Calculated properties

TiZrCr2N4 (space group C2/m), spins up-up-down by r2SCAN-L => magnetic moment 0.05 μB/atom
C8H28F6N2O4V2 (space group P-1), at 1 GPa by r2SCAN+D3(BJ)+SOC => magnetic moment 0.04 μB/atom
VMoW2Te8 (space group P3m1) by rev-vdW-DF2 => magnetic moment 0.06 μB/atom
Ru4OsCrTi6 (space group Immm) by DFT (PBEsol) => magnetic moment 0.02 μB/atom
Mn6PdFe2 (space group C2/m), +1.6% biaxial strain in the (001) plane, other dimensions held by r2SCAN meta-GGA (remark: not the ground state; doubtful) => magnetic moment 1.17 μB/atom
Hf2NbCr3N6 (space group P3m1), at 10 GPa by DFT-LDA => magnetic moment 0.51 μB/atom
double perovskite RuLa2LiO6, +2% uniaxial strain along [100] by DFT (PBEsol) => magnetic moment 0.30 μB/atom
Ru4Mn2SiGe (space group P4/mmm) by r2SCAN meta-GGA => magnetic moment 0.77 μB/atom
Ni4CaSrF12 (space group C2/m), -1% biaxial strain in the (001) plane by HSE06 hybrid DFT => magnetic moment 0.44 μB/atom
Pd3Fe (space group Pmmn), spins up-up-down-down by r2SCAN meta-GGA => magnetic moment 0.00 μB/atom; vs experiment: Pd3Fe (Pm-3m): saturation moment per atom = 1.09 μB (experimental moment per formula unit)
Pd2V2GeSi (space group Pmc2_1) by DFT (PBEsol) => magnetic moment 0.29 μB/atom
Ni7Pb (space group P-6m2) by PBEsol+SOC => magnetic moment 0.30 μB/atom
CoCr5 (space group Cmmm) by DFT-LDA => magnetic moment 0.38 μB/atom
NbMnBa2O6 (space group Fm-3m), spins alternating (111) planes by DFT (PBEsol) => magnetic moment 0.00 μB/atom
Fe2TiB4 (space group Immm), on the lattice of TiIr2B4 by DFT (PBEsol) => magnetic moment 0.44 μB/atom
Ni4Co5Ir (space group P3m1) by r2SCAN meta-GGA => magnetic moment 1.29 μB/atom
ZrScFe7 (space group Cm) by WC => magnetic moment 1.59 μB/atom
Heusler FeCo2Ge (space group Fm-3m), -3% biaxial strain in the (110) plane by SOGGA => magnetic moment 1.29 μB/atom; vs experiment: unstrained FeCo2Ge (full-Heusler, Fm-3m): saturation moment per atom = 1.385 μB
Fe17Sc2 (space group R-3m) by r2SCAN meta-GGA => magnetic moment 2.12 μB/atom
Pt3Pu (space group P4/mmm) by HSE06 hybrid DFT (remark: not the ground state) => magnetic moment 0.00 μB/atom
LiMnIrO6 (space group P-31m) by DFT (PBEsol) => magnetic moment 0.22 μB/atom
ZrCo7 (space group P-6m2) by MS-PBEl => magnetic moment 1.16 μB/atom
OsBa2P2 (space group I4/mmm) by DFT-LDA => magnetic moment 0.05 μB/atom
VMnIrRh (space group Pmmm), +4.5% biaxial strain in the (001) plane by r2SCAN meta-GGA (remark: doubtful) => magnetic moment 0.54 μB/atom